First-principles data

crystal; space group; method; result; measured
Eu9MgB20O41S2; P63/m; revPBE; "unit-cell edge length a 8.419 angstrom; c-axis lattice parameter 25.469 angstrom"; -
Sm2Ti2O5S2; I4/mmm; revPBE; average volume per atom 15.8 A^3/atom; volume = 15.22 Å³/atom (diffraction)